Calculated properties

MnCdS2 (No. 8)
functional: LDA
theoretical bandgap energy: 1.17 eV
measured: Mn0.5Cd0.5S (alloy): optical gap 2.24 eV (powder, direct-gap plot, (αhν)^2, diffuse reflectance Tauc plot)

ScInO3 (R3c), +1% biaxial strain in the (10-10) plane
functional: HSEsol
theoretical bandgap energy: 4.26 eV

Al3Ga2InP6 (No. 6), +1% biaxial strain in the (010) plane
functional: GGA-PBE
theoretical bandgap energy: 1.49 eV

Hf2ZrNiSi4 (Pm), +2% uniaxial strain along [010]
functional: LDA
theoretical bandgap energy: 0.00 eV

cubic PbRbBr3
functional: GW (G₀W₀@PBE)
theoretical bandgap energy: 2.46 eV

Ge2SiN4 (No. 9), +1.12% shear strain between [010] and [001]
functional: optB88-vdW
theoretical bandgap energy: 2.73 eV

TiZrSn2O6 (No. 38)
functional: HSEsol
theoretical bandgap energy: 2.69 eV

ordered WS0.25Se1.75 (No. 156), +1.2% uniaxial strain along [1-100]
functional: HSE06@PBE
theoretical bandgap energy: 1.13 eV

CaSnO3 (R3m), at 8 GPa
functional: HSE06@PBE
theoretical bandgap energy: 4.29 eV
measured: CaSnO3 (Pnma) at ambient pressure: band gap 4.4 eV (powder, diffuse reflectance)

otavite (CdCO3) (No. 167), +1.5% biaxial strain in the (10-10) plane, other dimensions held
functional: GGA-PBE
theoretical bandgap energy: 2.41 eV

Re2ZrHfSi2 (No. 38), -0.75% uniaxial strain along [100]
functional: GGA-PBE
theoretical bandgap energy: 0.00 eV

zinc-blende InP (F-43m), +1.6% uniaxial strain along [001]
functional: GGA-PBEsol
theoretical bandgap energy: 0.50 eV
measured: unstrained InP (zinc blende, F-43m): band gap 1.34 eV (300 K)

Ge
functional: r2SCAN+rVV10
theoretical bandgap energy: 0.42 eV

CoCdO2 (No. 47), on the lattice of CdMnO2
functional: GGA-PBE
theoretical bandgap energy: 0.00 eV

FeSeS (Pmn21)
functional: HSE06
theoretical bandgap energy: 1.73 eV

zinc blende BN
functional: GW (G₀W₀@PBE)
theoretical bandgap energy: 6.11 eV
measured: band gap 6.2 eV (cubic, indirect)

SbF3 (Fm-3m)
functional: GW (G₀W₀@PBE)
theoretical bandgap energy: 4.75 eV
measured: SbF3 (Ama2): optical gap 4.3 eV (UV-vis-NIR absorption edge)

ordered In0.75Al0.25N (No. 6), +1.5% biaxial strain in the (001) plane
functional: HSE06@PBE
theoretical bandgap energy: 1.29 eV

ordered PbS0.2Te0.8 (No. 139)
functional: r²SCAN
theoretical bandgap energy: 0.67 eV

B1 GaN
functional: PBE0@PBE
theoretical bandgap energy: 2.61 eV
measured: GaN (P63mc): band gap 3.39 eV (bulk)

WMoTe2S2, sheet
functional: optB88-vdW
theoretical bandgap energy: 0.00 eV

BaPbHfZrO6 (Pmmm), +1% uniaxial strain along [010]
functional: revPBE
theoretical bandgap energy: 3.46 eV

tetragonal PbTiO3 (P4mm), -0.75% uniaxial strain along [110]
functional: GGA-PBEsol
theoretical bandgap energy: 1.82 eV

wurtzite CdSe
functional: r²SCAN
theoretical bandgap energy: 1.09 eV
measured: band gap 1.74 eV (hexagonal)

ordered InSe0.5S0.5 (No. 187)
functional: PBE+D3(BJ)
theoretical bandgap energy: 0.50 eV

ordered Hf0.25Zr0.75Se2 (No. 215), at 1 GPa
functional: HSE06@PBE
theoretical bandgap energy: 1.51 eV

Si4Ge3Sn (Pm), +2% biaxial strain in the (001) plane
functional: GGA-PBE
remark: doubtful: the gap is so narrow that the bands may be crossed or inverted
theoretical bandgap energy: 0.11 eV

ordered GeS0.5Se0.5 (No. 31), -0.5% uniaxial strain along [100]
functional: PW91
theoretical bandgap energy: 0.79 eV
measured: unstrained GeS0.5Se0.5 (alloy, Pnma): band gap 1.38 eV (polarised absorption and photoreflectance)

Sn2TiS6 (No. 164)
functional: PBE+D3(BJ)
theoretical bandgap energy: 0.40 eV

MgO, -0.75% uniaxial strain along [110]
functional: GGA-PBE
theoretical bandgap energy: 4.51 eV
measured: unstrained MgO (Fm-3m): band gap 7.7 eV (approximate)

GaVScAs (No. 31), at 12 GPa
functional: GGA-PBE
theoretical bandgap energy: 0.00 eV

Al3PSb2 (No. 156), on the lattice of Ga3PSb2
functional: GGA-PBEsol
theoretical bandgap energy: 0.35 eV